Simulation summary

Compound & Space group & System & Theory & Remark & Result & lab value \\
\hline
trigonal NiAs$_2$O$_6$ & P-31m, #162 & +2% biaxial strain in the (0001) plane, other dimensions held & PW91 & - & net magnetic moment 0.22 μB per atom & - \\
NbAl & P-6m2 & - & DFT (PBE) & without LO-TO splitting & highest zone-center phonon frequency 333 cm⁻¹ & - \\
tetragonal PdPtMn$_2$ & P4/mmm, #123 & - & PET-OMat-S (machine-learned potential) & not the ground state & volume 15.2 Å³ per atom & - \\
SnBi2Se4 & I-4m2 & - & SCAN & doubtful: it includes the strain energy of another functional's geometry & formation energy -0.24 eV per atom & - \\
Pb3Ti2S7 & I4/mmm & - & PET-OMat-S (machine-learned potential) & - & volume 22.9 Å³ per atom & - \\
SnCuPF & P4/mmm & - & CHGNet 0.3.0 (machine-learned potential) & - & bulk modulus 71 GPa & - \\
cubic TaNaO$_3$ & Pm-3m, #221 & at 8 GPa & HSE06 hybrid DFT & - & calculated smallest direct gap 4.615 eV & TaNaO3 (perovskite, Pnma) at ambient pressure: band gap 4.0 eV (approximate) \\
rhombohedral Co$_3$RuSi$_4$ & R3, #146 & +5.4% shear strain between [1-100] and [0001] & DFT (PBE) & - & net magnetic moment 0.10 μB per atom & - \\
trigonal Co$_2$NiSi$_2$ & P3m1, #156 & on the lattice of NiCo2Ge2 & WC & - & density of states within about 0.2 eV of the Fermi level 0.814 states/eV per atom & - \\
stishovite (SiO$_2$) & - & -1.5% uniaxial strain along [100] & DFT (PBEsol) & - & volume 7.8 Å³ per atom & unstrained SiO2 (P42/mnm): volume 7.75 Å³/atom (diffraction) \\
tetragonal VTiO$_4$ & I-4m2, #119 & -2% biaxial strain in the (110) plane & MACE-MPA-0 (machine-learned potential) & - & energy relative to the unstrained cell 6.033 meV/atom; mean in-plane stress, positive in tension -4.207 GPa & - \\
Hf2P & P-62m & -1.5% biaxial strain in the (0001) plane & DFT-LDA & - & density of states within about 0.2 eV of the Fermi level 0.559 states/eV per atom & - \\
monoclinic Ga$_4$InYN$_6$ & Cm, #8 & +3.6% biaxial strain in the (010) plane, other dimensions held & HSE06@PBE & - & calculated smallest direct gap 2.009 eV & - \\
orthorhombic KI & Cmcm, #63 & - & r2SCAN meta-GGA & - & volume 42.1 Å³ per atom & KI (Fm-3m): volume 43.78 Å³/atom (diffraction) \\
orthorhombic NbTaAsP & Imm2, #44 & -0.5% biaxial strain in the (100) plane & DFT (PBEsol) & doubtful: the k-mesh, or the interpolation on it, may be too coarse & density of states within about 0.2 eV of the Fermi level 0.143 states/eV per atom & - \\
cubic MgCaBaTeO$_6$ & F-43m, #216 & - & DFT (PBEsol) & without LO-TO splitting & highest zone-center phonon frequency 768 cm⁻¹ & - \\
triclinic W$_2$NbTaS$_8$ & P1, #1 & -1% biaxial strain in the (100) plane & PBE+D3(BJ) & doubtful: it relaxed to a cell whose proportions differ from the given one's by over 8% & density of states within about 0.4 eV of the Fermi level 0.420 states/eV per atom; energy relative to the unstrained cell 3.126 meV/atom; mean in-plane stress, positive in tension -2.725 GPa & - \\
Tb3Ni6Ga2 & Im-3m & - & DFT (PBE) & - & lattice constant a 8.899 Å & a = 8.894 Å (Ce3Ni6Si2 type) \\
monoclinic Zr$_4$GeSi$_7$ & C2, #5 & on the lattice of Ti4GeSi7 & revTPSS & - & density of states within about 0.4 eV of the Fermi level 0.301 states/eV per atom & - \\
W3ReO12 & Pmm2 & - & SevenNet-l3i5 (machine-learned potential) & without LO-TO splitting & highest zone-center phonon frequency 943 cm⁻¹ & - \\
monoclinic AlIn$_2$As$_3$ & Cc, #9 & -1% biaxial strain in the (010) plane & DFT (PBEsol) & - & lattice constant a 7.205 Å; lattice constant b 12.71 Å; lattice constant c 7.204 Å; density 5.138 g/cm³; mean distance to the nearest neighbour 2.505 Å; shortest distance from As to its first shell of neighbours 2.447 Å & - \\
monoclinic GeCSe$_4$ & Cc, #9 & - & DFT (PBE) & - & hole mass (harmonic mean over directions) 1.014 m_e & - \\
trigonal Zn$_3$Mg$_3$S$_5$Se & P3m1, #156 & - & PET-OMAD-S (machine-learned potential) & without LO-TO splitting & highest zone-center phonon frequency 367 cm⁻¹ & - \\
trigonal Bi$_2$Sc$_2$AsCl & P3m1, #156 & - & LDA+SOC & doubtful: it includes the strain energy of another functional's geometry & formation energy -0.68 eV per atom & - \\